Computed values

HSE06 gives half-Heusler YNiSb a calculated Eg (direct) of 1.50 eV. r2SCAN+U predicts that Mg2MnWO6 in #146 has a calculated VBM–CBM gap of 2.56 eV. PBE predicts that BaCaY2O5 in Cmcm has a total magnetic moment per atom of 0.00 μ_B/atom. When CaMnF5 (P2/c) is measured, the volume is 14.28 Å³/atom (293 K, diffraction). PBE gives CaMnF5 in C2/c an average volume per atom of 15.8 Å^3/atom. r2SCAN+rVV10 gives BaBe(OH)4 in #88 an average volume per atom of 9.7 Å^3/atom. r2SCAN+U gives FeRuO4 in #109 an energy above the lowest-energy combination of other phases of -15 meV/atom. HSE06 gives KInSn2Se6 in #1 a calculated VBM–CBM gap of 2.14 eV. r2SCAN+rVV10 gives barium hexafluorophosphate in #164 a formation energy of -3.17 eV atom⁻¹. r2SCAN+rVV10 predicts that In2SbAs in P-4m2 has a formation energy of -0.26 eV atom⁻¹. r2SCAN+U gives LiV2O4 in #74 a formation energy of -2.49 eV atom⁻¹. r2SCAN predicts that Co7Pt in #123 has a largest atomic magnetic moment of 2.09 Bohr magnetons, a saturation magnetization of 1.74 T, a magnitude of the spin polarization at the Fermi level of 60 % and an E(lowest non-FM order) − E(FM) of 71 meV per magnetic atom. r2SCAN predicts that Mn3NiZnGa in #156 has a calculated VBM–CBM gap of 0.00 eV. PBE predicts that silane in #217 has a total magnetic moment per atom of 0.00 μ_B/atom. PBE gives HfCoP in #62 a formation energy of -1.12 eV atom⁻¹. r2SCAN gives NpMn2Ge2 in #139 a theoretical density of 8.85 g/cm3, an energy above the lowest-energy combination of other phases of -78 meV/atom, a cohesive energy Ec of 4.23 eV atom⁻¹ and a density of states at the Fermi level of 0.30 per eV per atom. r2SCAN predicts that Li2Eu2H5F in P4/mmm has an average volume per atom of 10.5 Å^3/atom. r2SCAN gives Co2O(PO4) in I41/amd a formation energy of -1.75 eV atom⁻¹. r2SCAN gives ZnZrTa2O8 in P2 a calculated Eg (direct) of 4.32 eV. r2SCAN+U+rVV10 gives Na3Cr4F12 in #148 a total magnetic moment per atom of 0.79 μ_B/atom. r2SCAN gives Ag2BaS2 in P-3m1 a theoretical density of 5.75 g/cm3, an energy above the lowest-energy combination of other phases of 19 meV/atom and a cohesive energy Ec of 3.79 eV atom⁻¹. r2SCAN+rVV10 gives LuAgTe2 in #156 a calculated VBM–CBM gap of 1.34 eV. HSE06+D3 gives SrCd2I6 in #164 a calculated Eg (direct) of 3.35 eV, a theoretical density of 5.39 g/cm3 and an energy above the lowest-energy combination of other phases of 34 meV/atom. r2SCAN+U gives nickel metaborate in #15 a theoretical density of 4.46 g/cm3 and an energy above the lowest-energy combination of other phases of -8 meV/atom. r2SCAN gives BaFe2Se3 in #38 a formation energy of -1.09 eV atom⁻¹. Experiment gives Na2PtO3 (C2/c) a volume of 11.23 Å³/atom (diffraction). r2SCAN predicts that Na2PtO3 in #12 has an average volume per atom of 11.2 Å^3/atom. r2SCAN predicts that Lu4Zr3O12 in #146 has a total magnetic moment per atom of 0.00 μ_B/atom. r2SCAN gives MgRuCuGa in #216 a total magnetic moment per atom of 0.00 μ_B/atom. Measurements on CoAl2O4 (Fd-3m) find an ordered moment of 1.9 μB (spinel, for Co, collinear, along [001]). PBE gives cobalt blue (CoAl2O4) a largest atomic magnetic moment of 2.34 Bohr magnetons, a saturation magnetization of 0.00 T and an E(lowest non-FM order) − E(FM) of -25 meV per magnetic atom. r2SCAN+rVV10 gives Na2Y2CdTe5 in #156 an average volume per atom of 31.9 Å^3/atom. When CoCl2 (rhombohedral, R-3m) is measured, the ordered moment is 3.1 μB (for Co, neutron diffraction). r2SCAN+rVV10 predicts that cobalt chloride in #122 has a largest atomic magnetic moment of 2.44 Bohr magnetons, a saturation magnetization of 0.00 T and an E(lowest non-FM order) − E(FM) of -33 meV per magnetic atom. PBE gives DyPdTl in #189 a formation energy of -0.65 eV atom⁻¹. r2SCAN gives Nb2FeB2 in #127 a largest atomic magnetic moment of 2.34 Bohr magnetons, a saturation magnetization of 0.00 T, a magnitude of the spin polarization at the Fermi level of 0.0 % and an E(lowest non-FM order) − E(FM) of -50 meV per magnetic atom.